Benchmark for C5H9Al3FN2O12P3 (P-1)

### Volume
| source | value | notes |
|---|---|---|
| expt. | 10.82 Å³/atom | 150 K, diffraction |
| r2SCAN+rVV10 | 10.61 Å³/atom | calculated |